DFT results

According to r2SCAN, Ti2MoAu [P4/mmm] has a V/N of 16 Å3/atom. At the r2SCAN+rVV10 level, KSbP2S6 [P21] shows a V/N of 24 Å3/atom. In experiments on KSbP2S6 (P21), the volume is 24.63 Å³/atom (293 K, diffraction). According to r2SCAN+rVV10, ZnGa2TeS3 [P2/m, No. 10] has a V/N of 22 Å3/atom. At the r2SCAN level, Mg2TeO5 [Cmcm, No. 63] shows a V/N of 12 Å3/atom. According to r2SCAN, AlB2-type ScB2 [P6/mmm, No. 191] has a V/N of 10 Å3/atom. In experiments on it, the volume is 10.08 Å³/atom (diffraction). At the PBEsol level, Ti8C4N3 [C2/m, No. 12] shows a V/N of 10 Å3/atom. According to r2SCAN, YAl3N4 [Cm] has a V/N of 12 Å3/atom. According to r2SCAN, ZrWMo [Imma, No. 74] has a V/N of 18 Å3/atom.